{"compound": "ZrS₂", "space_group": "R-3m, #166", "system": "+2% biaxial strain parallel to (0001)", "method": "PBE0", "calculated bandgap [eV]": 2.4, "expt.": "unstrained ZrS2 (1T, P-3m1): band gap = 1.7 eV"}
{"compound": "TaRu", "space_group": "P4/nmm, #129", "system": "at the lattice parameters of VRu", "method": "SOGGA11", "density of states within about 0.2 eV of the Fermi energy [states/eV per atom]": 0.662, "average Fermi velocity [10⁵ m/s]": 4.314}